First-principles data

compound, symmetry, method, volume [Å³/atom], measured
full-Heusler Fe2TiSi, -, r2SCAN, 11.2, -
zinc-blende InAs, "F-43m, No. 216", r2SCAN+rVV10, 28.1, volume = 27.79 Å³/atom (diffraction)
tetragonal In2SbP, "I-42d, No. 122", r2SCAN+rVV10, 29.7, -
hexagonal Ti4GeN3, "P63/mmc, No. 194", r2SCAN, 11.1, -
cubic Y3InO6, "Ia-3, No. 206", r2SCAN, 14.5, -
tetragonal La8Ge5I, "I-4, No. 82", r2SCAN, 29.9, -
Ca3SbI3, I4132, r2SCAN+rVV10, 36.3, -
orthorhombic Sc2Sn, "Pnma, No. 62", r2SCAN, 23.0, -
TbCr2Si2C, P4/mmm, r2SCAN, 13.9, -
hexagonal ScCrC2, "P63/mmc, No. 194", r2SCAN+rVV10, 10.3, -
ScAu2In, Fm-3m, r2SCAN, 19.1, volume = 18.73 Å³/atom (diffraction)
Tm10In3Bi3, P-62m, r2SCAN, 27.6, -
tetragonal TaRh4Al5, "P4/mmm, No. 123", r2SCAN, 13.9, -
tetragonal Zr2Ge, "I4/mcm, No. 140", r2SCAN, 20.0, -
1T-NbTe2, -, r2SCAN+rVV10, 27.2, NbTe2 (C2/m): volume = 26.20 Å³/atom (diffraction)
rosiaite-type PbSb2O6, -, r2SCAN, 14.7, volume = 14.54 Å³/atom (diffraction)